Crystal; Space group; Case; Theory; Result; lab value
PbClBr(001) slab; Pnma, #62; 13.7 Å film; HISS; computed direct gap E_g,dir 4.550 eV; -
CdPb3SSe3(010) slab; Cm, #8; 4.2 Å film; HISS; computed direct gap E_g,dir 2.805 eV; -
In4PAs3; Pmn21; (110) surface, 8.3 Å film; hybrid DFT (HSE06); computed direct gap E_g,dir 1.331 eV; -
SrHOBr; C2/m; (010) surface, 8.5 Å film; MS1; computed direct gap E_g,dir 4.769 eV; -
PdSeO3; C2/m, #12; -; rVV10; computed direct gap E_g,dir 0.779 eV; -
ZnHgS2; -; slab cut parallel to the (100) plane, about 10 Å thick (on the ordered crystal's own axes), with Te for the outermost S; DFT (r2SCAN); computed direct gap E_g,dir 1.569 eV; -
Ga3InSe3S; Pm, #6; -; rVV10; computed direct gap E_g,dir 0.303 eV; -
Ge4SSe3; P21/m; sheet, 1 layer; hybrid DFT (HSE06); "computed direct gap E_g,dir 1.813 eV; orientationally averaged effective hole mass (harmonic average) 0.251 m_e"; -
KO(110) slab; Cmce, #64; 7.2 Å film; hybrid DFT (HSE06); computed direct gap E_g,dir 2.415 eV; -
V2SrO6(001) slab; C2/c, #15; 5.6 Å film; vdW-DF2; computed direct gap E_g,dir 2.662 eV; -
Na5Cl4Br(110) slab; C2/m, #12; 11.4 Å film; hybrid DFT (HSE06); computed direct gap E_g,dir 5.536 eV; -
InP; -; slab cut parallel to the (110) plane, about 10 Å thick, with As for the outermost P; DFT-PBEsol; computed direct gap E_g,dir 0.975 eV; -
Al4InP2As3(010) slab; Cm, #8; 6.0 Å film; HISS; computed direct gap E_g,dir 1.514 eV; -
RbCs2AsF6(110) slab; Fm-3m, #225; 10.0 Å film; r2SCAN+rVV10; computed direct gap E_g,dir 4.037 eV; -
antifluorite Mg2Ge; -; -; MGGAC; computed direct gap E_g,dir 2.753 eV; smallest direct gap 1.6 eV (fluorite, Γ15 to Γ1 transition, from optical spectra)
NaIBr3; P-1, #2; -; N12-SX; computed direct gap E_g,dir 2.672 eV; -
BiSc2SbO8(010) slab; Cmmm, #65; 10.4 Å film; DFT-PBEsol; computed direct gap E_g,dir 0.473 eV; -
GeI2; R-3m, #166; 2D sheet, 1 layer; hybrid DFT (HSE06); "computed direct gap E_g,dir 3.206 eV; orientationally averaged effective hole mass (harmonic average) 0.758 m_e"; bulk GeI2 (P-3m1): band gap 2.59 eV (optical measurement)
AlCd2AgO4(100) slab; I-42m, #121; 5.1 Å film; r2SCAN+rVV10; computed direct gap E_g,dir 1.194 eV; -
K2ZrF6; C2/c; -; HISS; computed direct gap E_g,dir 9.250 eV; -
Au2RbPSe4(010) slab; I222, #23; 12.0 Å film; hybrid DFT (HSE06); computed direct gap E_g,dir 2.684 eV; -
Ga4NP2As(010) slab; Cm, #8; 7.4 Å film; DFT-PBEsol; computed direct gap E_g,dir 1.464 eV; -
Zn2RbCsP2; P-3m1, #164; -; DFT-PBEsol; computed direct gap E_g,dir 0.740 eV; -
SrBaSi(100) slab; Pnma, #62; 8.4 Å film; HISS+SOC; computed direct gap E_g,dir 0.472 eV; -